Formula & Space group & Case & Method & Volume per atom [Å³ per atom] & expt. \\
\hline
Al$_{3}$Ga$_{3}$P$_{4}$As$_{2}$ & Cm & 1 + 1 superlattice & PBEsol+D3 & 21 & - \\
3C-metallic silver & - & - & PET-OMAD-S (machine-learned potential) & 17 & volume 16.87 Å³/atom (diffraction) \\